Computed values

r²SCAN+D3(BJ) run on monoclinic Cu4HfZrSe6 (No. 6), +1.6% uniaxial strain parallel to [010] finished: volume = 21.5 A^3/atom
GGA-PBEsol run on tetragonal InGa2Se4 (No. 111), -1.2% (100) biaxial strain finished: volume = 26.7 A^3/atom
rev-vdW-DF2 run on trigonal WMo2O8 (No. 164), +1% (001) biaxial strain finished: volume = 15.6 A^3/atom
GFN1-xTB (tight binding) run on NbPt2SSe5 (P3m1) finished: volume = 17.8 A^3/atom
OFR2 run on tetragonal Pt5SnSb (No. 123), at p = 3 GPa finished: volume = 17.2 A^3/atom
GGA-PBEsol run on ZrRuCoGa (F-43m) finished: volume = 14.3 A^3/atom
LDA run on hcp Pt (No. 194) finished: volume = 14.8 A^3/atom; vs experimental value: Pt (Fm-3m): volume = 15.09 Å³/atom (diffraction)
r²SCAN run on nine-layer rhombohedral BaRuO3, +2% (0001) biaxial strain finished: volume = 14.1 A^3/atom; vs experimental value: unstrained BaRuO3 (R-3m): volume = 13.78 Å³/atom (diffraction)
PET-MAD-S 1.6 (machine-learned potential) run on tetragonal Ta4Rh (No. 87), -3% (001) biaxial strain finished: volume = 16.6 A^3/atom
HSE06 run on tetragonal MgLa2Li3Al4 (No. 115) finished: volume = 22.3 A^3/atom
r²SCAN run on rhombohedral CuGaSi2O6 (No. 146), +2% (0001) biaxial strain finished: volume = 9.1 A^3/atom
PET-OMat-S (machine-learned potential) run on tetragonal ordered Ge0.5Sn0.5Te (No. 123) finished: volume = 30.1 A^3/atom
SCAN+rVV10 run on Hf4TeSe3 (C2), +1.6% biaxial strain in the (010) plane finished: volume = 20.2 A^3/atom
r²SCAN run on trigonal Mg3Pd4Hg2 (No. 164) finished: volume = 16.9 A^3/atom
r²SCAN run on PaRu2In (Fm-3m), +1.6% biaxial strain in the (001) plane finished: volume = 18.7 A^3/atom
WC run on Co2InGe (Fm-3m) finished: volume = 13.4 A^3/atom
SevenNet-0 (machine-learned potential) run on rhombohedral Ti4Mo3 (No. 166) finished: volume = 16.1 A^3/atom
GGA-PBEsol run on orthorhombic NbPt3 (No. 59), -1% (100) biaxial strain finished: volume = 15.2 A^3/atom; vs experimental value: unstrained NbPt3 (P21/m): volume = 15.35 Å³/atom (diffraction)
GGA-PBEsol run on Au5Sn (R32), -1.5% biaxial strain in the (0001) plane finished: volume = 17.6 A^3/atom; vs experimental value: unstrained Au5Sn (R32): volume = 17.88 Å³/atom (diffraction)
SOGGA11 run on monoclinic Ta4Mo3 (No. 12), -1% (001) biaxial strain finished: volume = 16.9 A^3/atom
HSE03 run on cubic Ru7Co (No. 225) finished: volume = 12.9 A^3/atom
MACE-MPA-0 (machine-learned potential) run on GdOH (R-3m), -1.5% biaxial strain in the (0001) plane finished: volume = 13.1 A^3/atom
r²SCAN run on tetragonal Y3ZrRh4 (No. 123), -1% (001) biaxial strain finished: volume = 19.2 A^3/atom
PET-OMAD-S (machine-learned potential) run on tetragonal Sc5Ag4Zn (No. 123), -4.5% uniaxial strain parallel to [110] finished: volume = 18.8 A^3/atom
PET-OMat-S (machine-learned potential) run on B1 NpTe finished: volume = 30.2 A^3/atom
PET-OMat-S (machine-learned potential) run on tetragonal ZrNbPd12Sb2 (No. 139) finished: volume = 16.4 A^3/atom
MACE-MPA-0 (machine-learned potential) run on tetragonal Ti3NbRu3Co (No. 99) finished: volume = 14.6 A^3/atom
GGA-PBEsol run on LiBrF6 (R-3m) (remark: doubtful) finished: volume = 15.2 A^3/atom
PET-OMat-S (machine-learned potential) run on trigonal AgCuAu3Sn3 (No. 156), +3% (10-10) biaxial strain finished: volume = 22.2 A^3/atom
PBEsol0 run on cubic Rb2PdH6 (No. 225), -0.5% (001) biaxial strain finished: volume = 16.6 A^3/atom
r²SCAN run on tetragonal Ti6Fe2Co3Ir (No. 107), -1.5% (110) biaxial strain (remark: doubtful) finished: volume = 13.4 A^3/atom
r²SCAN run on orthorhombic Ti2W2Co2NiPt (No. 65), +1% (001) biaxial strain finished: volume = 13.6 A^3/atom